Task: estimate the EAM (force field) result for Au3Ag2 (#12) (biaxially strained by -1.2% in the (001) plane).
Answer: lowest optical phonon at the zone centre (negative if imaginary) 60.85 cm⁻¹

Task: estimate the HSE result for In2Al2N3P (#25) (at the lattice parameters of Ga2Al2N3P).
Answer: computed smallest direct gap 0.954 eV

Task: estimate the DFT-LDA result for BeZn3S4 (#215).
Answer: mean electronic relative permittivity 5.988, long-wavelength refractive index (mean over directions) 2.447 and birefringence (extraordinary less ordinary index) 0.000

Task: estimate the LDA+U result for MgMn2P2 (#164).
Answer: density of states within about 0.2 eV of the Fermi level 0.838 states/eV per atom, spin polarisation near the Fermi level -26.18 % and largest spin moment on one atom 0.779 μB

Q: What does HSE give for SnGeO4 (#119) (5 GPa)?
A: The computed band gap is 3.42 eV.

Q: What does SevenNet-l3i5 (machine-learned potential) give for Sr2ThLi2Se5 (#12) (remark: without LO-TO splitting)?
A: The top optical phonon is 335 cm-1.

Q: What does PBEsol+SOC give for FeCo3Pd2 (#10)?
A: The net moment is 1.43 μB/atom.

Q: What does r²SCAN give for GaAlSb2 (#25)?
A: The volume is 29.2 Å³/atom.

Q: What does PET-OMAD-S (machine-learned potential) give for HgGe2Sn2Te5 (#44)?
A: The volume is 28.0 Å³/atom.

Q: What does HSE give for Ca2AuCu (#225)?
A: The computed band gap is 0.00 eV.

Q: What does GGA-PBEsol give for GaAl3As3Sb (#160)?
A: The volume is 24.3 Å³/atom.

Q: What does HSE give for SrCo2O3 (#65) (remark: doubtful: the cell isn't fully relaxed)?
A: The computed band gap is 0.53 eV.

Task: estimate the DFT-LDA result for B2 ScIr (Pm-3m).
Answer: volume 15.8 Å³/atom
Experimentally, ScIr (Pm-3m) has a volume of 16.48 Å³/atom (diffraction).

Task: estimate the GGA-PBEsol result for Rh3In4 (#166).
Answer: density of states within about 0.2 eV of the Fermi level 0.502 states/eV per atom, shear modulus (Hill average) 54.72 GPa, Young's modulus (Hill average) 145.4 GPa, elastic constant C11 225.7 GPa, elastic constant C12 111.8 GPa and elastic constant C13 93.44 GPa

Task: estimate the PET-MAD-S 1.6 (machine-learned potential) result for Zr6Al2P (#189).
Answer: elastic constant C44 51.81 GPa, Poisson's ratio (Hill average) 0.308, longitudinal speed of sound in a polycrystal 5.322 km/s, transverse speed of sound in a polycrystal 2.805 km/s and elastic Debye temperature 341.0 K

Q: What does r2SCAN+SOC give for ZrHfNbN3 (#156)?
A: The density of states within about 0.2 eV of the Fermi level is 0.331 states/eV per atom.